compound	symmetry	case	experiment	method	remark	result
Ca2LaSbO6	P21/c	(001) face, 8.2 Å thick	-	HISS+SOC	doubtful: the cells may differ in a second way, such as a distortion that only some of them made, so their differences needn't come from the stated change	E_vac − E_VBM 6.3 eV
MgCd2S2Se	Imm2	(100) face, 8.3 Å thick	-	PBEsol+D3	-	E_vac − E_VBM 6.2 eV
In3Al4P2As5	Cm	-	-	N12	-	electron effective mass 0.10 m0
3R-silver indium oxide	-	vanadium at the Ag position, 1 out of 13	-	LDA	doubtful: the moment doesn't fit the electron count, so bands are partly filled on this k-mesh	total magnetic moment per cell 2.66 Bohr magnetons; largest on-site spin moment 2.608 Bohr magnetons
HfTiBi	Pnma	(001) surface, 9.1 Å film	-	r2SCAN+SOC	-	electronic density of states near the Fermi level (within about 0.2 eV) 0.938 states/eV per atom
Co2Ag	P-3m1	(10-10) surface, 9.1 Å film	-	LDA	-	magnetization M 1.1 μB/atom
Cu2SiS3	Cmc21	(110) surface, 5.4 Å film	bulk Cu2SiS3 (Cc): band gap 2.56 eV (powder)	HISS	-	calculated E_g (direct) 2.873 eV
Zr6AlAs2	P-62m	-	-	PET-OMat-S (machine-learned potential)	-	atomic volume 20 Å^3/atom
ScZnRhO4	Imma	neutral vacant Zn site, 28 atoms per supercell	-	PBEsol+DMFT	-	largest long-lived d-shell local moment in the paramagnetic state 0.603 Bohr magnetons; maximum equal-time d-shell moment 1.399 Bohr magnetons
Mn2AlO6	-	(10-10) film, about 8 Å thick, orientation given in the ordered crystal's axes, with zinc in place of the outermost manganese	-	PBEsol+DMFT	-	calculated band gap 0.0 eV
In5Al2PAs6	Imm2	neutral As interstitial, 28-atom cell	-	HSE12	doubtful	total magnetic moment per cell 1 Bohr magnetons
RbNaCdO2	C2/c	-	-	HSE06	-	calculated band gap 2.5 eV
MoIr	-	(110) film, thickness ≈ 10 Å, indexed as {100} in the underlying cubic cell	-	HSEsol	-	vacuum work function 4.7 eV
hexagonal yttrium disilicide	-	(10-11) face, 13.1 Å thick	bulk YSi2 (phase not stated): band gap 0 eV (metallic, no gap)	r2SCAN	-	calculated band gap 0.0 eV
In2GaAs2Sb	I-4m2	Pb at the In position, 1 out of 10	-	r2SCAN+rVV10+SOC	doubtful: it includes the strain energy of another functional's geometry	substitution energy 1.4 eV
β-molybdenum digermanide	-	-	MoGe2 (Pnma): volume 15.65 Å³/atom (diffraction)	PET-OMAD-S (machine-learned potential)	-	atomic volume 15 Å^3/atom
TiNbSi	Ima2	-	-	r2SCAN	-	electronic density of states near the Fermi level (within about 0.4 eV) 0.603 states/eV per atom; formation energy referenced to the I4/mcm phases of Ti2Si and Nb2Si -24.89 meV/atom
TiAl3-type Pd3In	I4/mmm	Li at the In position, 1 out of 8	-	r2SCAN	-	electronic density of states near the Fermi level (within about 0.4 eV) 0.626 states/eV per atom
Mg2ZrPt3	P-3m1	In at the Mg position (site 3 of 3), 1 out of 12	-	vdW-DF2	doubtful: it includes the strain energy of another functional's geometry	substitution energy 1.4 eV
LiAlSi2O6	C222	S at the O position (3-fold site), 1 out of 18	-	SCAN	doubtful: it includes the strain energy of another functional's geometry	substitution energy 4.1 eV
ScCrO4	I41/amd	-	-	HSE06	doubtful	calculated band gap 1.2 eV
Mg2NiO4	Imma	Pt at the Ni position, 1 out of 4	-	GW (G₀W₀@HSE06)	-	calculated widest band gap in the vicinity of the Fermi level 2.780 eV; calculated energy gap between occupied and unoccupied states 2.780 eV
ordered Ge0.5Si0.5C	R3m	neutral vacant Si site, 28 atoms per supercell, pure elements as reference	-	rev-vdW-DF2	-	formation energy 3.8 eV
RuRhTe4	P21/c	-	-	MACE-MPA-0 (machine-learned potential)	-	lowest zone-centre optic mode frequency (negative when imaginary) 75.00 1/cm